{"compound": "cubic ordered CoAl₀.₇₅Ga₀.₂₅", "space_group": "#229", "method": "PBE", "density of states within about 0.4 eV of the Fermi level [states/eV per atom]": 0.482, "shear modulus (Hill average) [GPa]": 101.4, "Young's modulus (Hill average) [GPa]": 256.1, "highest zone-centre vibration of the computed cell [cm⁻¹]": 373.9, "energy of mixing from CoGa and CoAl in the Pm-3m structure [meV/atom]": -0.199, "Poisson's ratio (Hill average)": 0.263}
{"compound": "trigonal Si₅Sn", "space_group": "#156", "system": "Co_Si (site 3 of 5), substitution level 1/20", "method": "LAK", "remark": "doubtful: the moment doesn't fit the electron count, so bands are partly filled on this k-mesh", "net spin moment of the cell [μB]": 1.222, "largest spin moment on one atom [μB]": 1.050}
{"compound": "GaP", "system": "neutral Vac_P, Ga-rich limit, 32-atom supercell", "method": "MACE-MPA-0 (machine-learned potential)", "formation energy [eV]": 1.7}
{"compound": "NbMo2", "space_group": "P-3m1", "system": "(0001) surface, 11.2 Å film", "method": "rVV10", "density of states within about 0.2 eV of the Fermi level [states/eV per atom]": 0.907}
{"compound": "monoclinic ordered Zr₀.₅Hf₀.₅O₂", "space_group": "#7", "method": "CHGNet 0.3.0 (machine-learned potential)", "volume [Å³/atom]": 12}
{"compound": "BaFe2P2", "space_group": "I4/mmm", "system": "(101) surface, 7.2 Å film", "method": "PBEsol", "remark": "doubtful", "mean distance to the nearest neighbour [Å]": 2.386, "distance between the film's outermost nuclei [Å]": 6.045, "shortest distance between two atoms [Å]": 2.142}
{"compound": "(1 0 0)-oriented monoclinic ordered Mg₀.₆Zn₀.₄O surface", "space_group": "#12", "system": "17.1 Å thick film", "method": "rigid-ion Morse (force field)", "surface energy [J/m2]": 2.8}
{"compound": "rhombohedral Cl₂LaN₂Nb", "space_group": "#160", "method": "PBE+D3(BJ)", "formation energy [eV/atom]": -1.5}
{"compound": "wolframite-type MgO₄W", "measured": "band gap = 4.95 eV (77 K, excitation threshold of thermally stimulated luminescence)", "method": "PBE", "computed band gap [eV]": 3.3}
{"compound": "orthorhombic AsGa₃PSb", "space_group": "#44", "system": "neutral Vac_Sb, 30-atom cell, μi = μi(pure element)", "method": "PBEsol", "formation energy [eV]": 1.7}
{"compound": "monoclinic P₄Ta", "space_group": "#15", "method": "MACE-MPA-0 (machine-learned potential)", "volume [Å³/atom]": 17}
{"compound": "orthorhombic HfSi₈Ta₃Ti₄", "space_group": "#25", "method": "PET-OMat-S (machine-learned potential)", "formation energy [eV/atom]": -0.4}
{"compound": "(10-10)-oriented hexagonal PtTe surface", "space_group": "#194", "system": "18.3 Å thick film", "method": "PBEsol", "density of states within about 0.2 eV of the Fermi level [states/eV per atom]": 0.531}
{"compound": "(0001)-oriented D019 MoRh₃ surface", "space_group": "#194", "system": "4.4 Å thick film", "method": "PBE", "surface energy [J/m2]": 2.2}
{"compound": "MgZn2O3", "space_group": "Imm2", "system": "(010) surface, 9.8 Å film", "method": "HSE06", "electron affinity [eV]": 3.8}
{"compound": "rhombohedral ordered La₂Hf₁.₅Ti₀.₅O₇", "space_group": "#166", "method": "PW91", "computed band gap [eV]": 3.3}
{"compound": "HfZrTi2N4", "space_group": "I-4m2", "system": "V substituting for Ti (site 2 of 2), 1 in 8", "method": "r2SCAN", "remark": "doubtful: it includes the strain energy of another functional's geometry", "substitution energy [eV]": 1.7}
{"compound": "hexagonal YPdAl", "space_group": "P-62m", "system": "(10-10) surface, 6.2 Å film", "method": "PBE", "mean distance to the nearest neighbour [Å]": 2.711, "distance between the film's outermost nuclei [Å]": 4.825, "shortest distance between two atoms [Å]": 2.622}
{"compound": "(1 0 0)-oriented monoclinic B₂MgO₆Sr₂ surface", "space_group": "#12", "system": "8.0 Å thick film", "measured": "bulk B2MgO6Sr2 (C2/m): optical gap = 7.21 eV (single crystal, UV cut-off edge in transmission)", "method": "PBEsol", "computed smallest direct gap [eV]": 3.310}
{"compound": "monoclinic Cu₂InO₄Sc", "space_group": "#12", "method": "MACE-MPA-0+D3(BJ) (machine-learned potential)", "shear modulus (Hill average) [GPa]": 36.00, "Young's modulus (Hill average) [GPa]": 98.84, "Poisson's ratio (Hill average)": 0.373, "longitudinal speed of sound in a polycrystal [km/s]": 5.718, "transverse speed of sound in a polycrystal [km/s]": 2.575, "elastic Debye temperature [K]": 363.9}
{"compound": "monoclinic ordered Zr₀.₅Ti₀.₅Se₂", "space_group": "#10", "system": "two-dimensional structure, 1-layer", "method": "MACE-MPA-0 (machine-learned potential)", "remark": "doubtful: it includes the strain energy of another functional's geometry", "formation energy [eV/atom]": -1.2}
{"compound": "(1 0 0)-oriented ThCr2Si2-type As₂BaNi₂ surface", "system": "8.2 Å thick film", "method": "PBE", "remark": "doubtful", "density of states at the Fermi level [states/eV per atom]": 0.962}
{"compound": "hexagonal S₄TaW", "space_group": "#187", "system": "neutral Vac_W, 24-atom cell, μi = μi(pure element)", "method": "SCAN", "remark": "doubtful: it includes the strain energy of another functional's geometry", "formation energy [eV]": 6.1}
{"compound": "(1 0 0)-oriented MnP-type PtSi surface", "system": "13.9 Å thick film", "method": "revPBE", "density of states within about 0.2 eV of the Fermi level [states/eV per atom]": 0.298}